* normal spinel Al2MgO4, -1.2% uniaxial strain along [111]: DFT (r2SCAN) computed minimum direct energy gap 6.196 eV
* BaS2 [Immm], +3.6% biaxial strain in the (010) plane: GAM computed minimum direct energy gap 1.553 eV
* AgCaSrSb [F-43m]: DFT (PBEsol) (remark: doubtful: the gap is so narrow that the bands may be crossed or inverted) computed minimum direct energy gap 0.148 eV
* hexagonal HgO, +2.4% uniaxial strain along [0001]: r²SCAN+D4 computed minimum direct energy gap 1.835 eV
* Ag2InBS4 [I-4], +2% biaxial strain in the (001) plane: DFT (r2SCAN) computed minimum direct energy gap 1.710 eV
* In2Se5S [P1], +2% uniaxial strain along [001]: DFT-LDA computed minimum direct energy gap 0.442 eV
* In4S2Te3Se [P1], +1% biaxial strain in the (010) plane: DD-RSH-CAM computed minimum direct energy gap 2.174 eV
* RhAuO2 [P63/mmc]: DFT (r2SCAN) computed minimum direct energy gap 1.452 eV
* TaLaBa2O6 [R-3], +2.4% biaxial strain in the (10-10) plane, other dimensions held: DFT (r2SCAN) computed minimum direct energy gap 4.069 eV
* TeS2 [C2]: vdW-DF-cx (remark: doubtful: it relaxed to a cell whose proportions differ from the given one's by over 8%) computed minimum direct energy gap 1.078 eV
* Li2CdGeSe2Te2 [Fmm2]: hybrid DFT (HSE06) computed minimum direct energy gap 1.424 eV
* ZrSrO3 [R-3c]: hybrid DFT (HSE06) computed minimum direct energy gap 5.414 eV
* Sr2OPo [P4/nmm], +3% shear strain between [001] and [110]: RS-DDH computed minimum direct energy gap 2.946 eV
* GaAgSSe [I212121]: CAM-B3LYP computed minimum direct energy gap 4.429 eV [expt.: GaAgSSe (alloy, I-42d): band gap = 2.33 eV (nanostructure, UV-vis absorption edge extrapolation)]
* GaBAs2 [P3m1], +2.4% biaxial strain in the (0001) plane: TM (remark: doubtful: the gap is so narrow that the bands may be crossed or inverted) computed minimum direct energy gap 0.115 eV
* Cd2MgS2Se [Imm2]: r²SCAN+D3(BJ) computed minimum direct energy gap 1.913 eV
* Al3In4P6Sb [Cm]: PBEsol+D3(BJ) computed minimum direct energy gap 0.951 eV
* K3FrBr4 [Cmmm]: HISS+SOC computed minimum direct energy gap 5.522 eV, GH 7.05 GPa, Hill Young's modulus EH 18.04 GPa, Hill-averaged Poisson ratio 0.279, polycrystalline longitudinal elastic wave velocity vl 2.603 km/s, shear sound speed (polycrystalline) 1.441 km/s
* chalcopyrite SnZnAs2, -0.8% uniaxial strain along [001]: hybrid DFT (HSE06) computed minimum direct energy gap 0.646 eV, strain-induced change in total energy 0.309 meV/atom, uniaxial stress (tension positive) -0.497 GPa [expt.: unstrained SnZnAs2 (I-42d): band gap = 0.7 eV (polycrystal, thermal gap from Arrhenius slope of high-temperature conductivity)]
* 4H-SiC [P63mc], +4.5% shear strain between [0001] and [1-100]: rSCAN computed minimum direct energy gap 3.696 eV [expt.: unstrained SiC (cubic, F-43m): smallest direct gap = 6.0 eV (300 K)]
* ZnCdMg2Se4 [P-4m2], -2% biaxial strain in the (110) plane: hybrid DFT (HSE06) computed minimum direct energy gap 2.662 eV
* Rb4HCl2Br [P2/m]: PBEsol0 computed minimum direct energy gap 5.330 eV
* AuRbC2 [P4/mmm], on the lattice of KAuC2: hybrid DFT (HSE06) computed minimum direct energy gap 3.069 eV
* Hg4Se3Te [Pmm2]: PBE0-1/3 (remark: doubtful: the k-points may have missed a band edge, or a crossing of bands) computed minimum direct energy gap 0.492 eV
* Sn5S2Se2Te [R3m]: M06-SX computed minimum direct energy gap 0.422 eV
* wurtzite-derived Mg2SbN3, -2.4% uniaxial strain along [001]: r²SCANh computed minimum direct energy gap 2.619 eV
* B7N4P3 [I-4m2], at 3 GPa: DFT-LDA computed minimum direct energy gap 0.689 eV
* Al4GaAs2Sb3 [I-4m2]: PBE0 computed minimum direct energy gap 2.259 eV
* Cd2Al2Se3Te2 [P-3m1]: DD-r²SCANH computed minimum direct energy gap 2.228 eV
* Rb2NaTcO4 [I-4]: DFT (r2SCAN) computed minimum direct energy gap 0.998 eV
* Al2Te3 [I41md]: AK13 computed minimum direct energy gap 2.839 eV [expt.: Al2Te3 (hexagonal, P63mc): band gap = 2.2 eV]
* zinc blende BP [F-43m], -2.4% uniaxial strain along [001], other dimensions held: DFT (PBEsol) computed minimum direct energy gap 3.176 eV [expt.: BP (F-43m): smallest direct gap = 4.25 eV (film, photo- and electroreflectance)]